Computed values

* rock-salt neodymium monosulfide, +1.2% uniaxial strain along [001]: SCAN volume 24 Å³/atom; vs lab value: unstrained NdS (Fm-3m): volume = 23.16 Å³/atom (diffraction)
* SnSi3O8 (space group Immm): DFT-PBEsol volume 9 Å³/atom
* ZrHfN2 (space group P-6m2): DFT-PBE volume 12 Å³/atom
* half-Heusler LiZnAs (space group F-43m): DFT-PBEsol volume 17 Å³/atom